Computed values

Compound  Symmetry  System  Functional  Remark  Result  expt.
CaF2  Fm-3m  -1.5% uniaxial strain along [110]  r2SCAN meta-GGA  -  average volume per atom 13.4 Å³/atom  unstrained CaF2 (Fm-3m): volume 13.58 Å³/atom (diffraction)
ZrSn3Se8  P-3m1  +0.75% (0001) biaxial strain  rVV10  doubtful: the gap is so narrow that the bands may be inverted  hole effective mass (harmonic mean over directions) 0.436 m_e  -
Cs5NaSe3  P-62m  -  SCAN  doubtful: it includes the strain energy of another functional's geometry  formation enthalpy -1.13 eV atom⁻¹  -
In2As4N3Sb3  P3m1  -  rVV10  -  DOS within ~0.4 eV of EF 0.445 states/eV per atom  -
ZrTaSi2  P4/mmm  -  r²SCAN+rVV10  -  formation enthalpy -0.39 eV atom⁻¹  -
TaCoAl2  Fmmm  -  DFT (PBEsol)  -  average volume per atom 14.4 Å³/atom  -
Mo3Sb2  R-3m  at 3 GPa  DFT (PBE)  -  average volume per atom 19.3 Å³/atom  -
InBP2  P3m1  -  PBE+D3  -  DOS within ~0.2 eV of EF 0.100 states/eV per atom  -
LaPtBi (lanthanum platinum bismuthide)  F-43m  in the DyPtBi lattice  r2SCAN meta-GGA  -  speed of sound (longitudinal, polycrystalline) 4.014 km/s; vt (polycrystal) 1.963 km/s; Debye temperature derived from elastic moduli 223.8 K  -
YF  -  sheet  WC  -  work function Φ 3.08 eV  -
zircon-type calcium chromate(VI)  -  +1.5% (001) biaxial strain  mBJ  doubtful  hole effective mass (harmonic mean over directions) 6.438 m_e  -
HfO  Fm-3m  on the lattice of HfC  DFT (PBEsol)  without LO-TO splitting  highest-frequency Γ mode without LO–TO splitting 309 1/cm  -
Fe6TeSe5  R3  -  RPBE  -  max. atomic spin moment ms 2.820 μ_B  -
TaNbCN  P3m1  -  PW91  -  DOS within ~0.2 eV of EF 0.512 states/eV per atom; avg. Fermi velocity vF 3.761 10⁵ m/s  -
MoB-type tungsten monoboride  -  -  MACE-MPA-0 (machine-learned potential)  -  average volume per atom 10.5 Å³/atom  volume 10.27 Å³/atom (diffraction)
PtSSe  -  2D sheet  DFT (PBEsol)  doubtful  ionization potential (IP) 6.05 eV  -
CaAl2HfO6  R32  -  DFT (PBEsol)  -  average volume per atom 9.8 Å³/atom  -
LaYRh6Al4  P6/mmm  -  PET-OMat-S (machine-learned potential)  -  min. optical phonon freq. at Γ (imag. as negative) 17.72 1/cm  -
TaCrN2  P-6m2  on the lattice of TaVN2  DFT (PBE)  -  total magnetic moment per atom 0.20 μ_B/atom  -
cubic strontium tin oxide  -  -  DFT-LDA  -  calculated band gap 1.18 eV  SrSnO3 (perovskite, Pnma): optical gap 4.06 eV
CuBi  P63/mmc  -  PET-MAD-S 1.6 (machine-learned potential)  -  average volume per atom 21.2 Å³/atom  -
SnGe2Si5  P3m1  at 2 GPa  DFT-LDA  -  average volume per atom 21.0 Å³/atom  -
CdSMoO6  -  sheet  r2SCAN meta-GGA  -  ionization potential (IP) 9.14 eV  -
Ga3V3N8  Pm  uniaxial strain ε = +3% along [001]  DFT (PBEsol)  -  distance from Ga to its farthest first-shell neighbor 1.996 Å; average transverse strain -0.945 %  -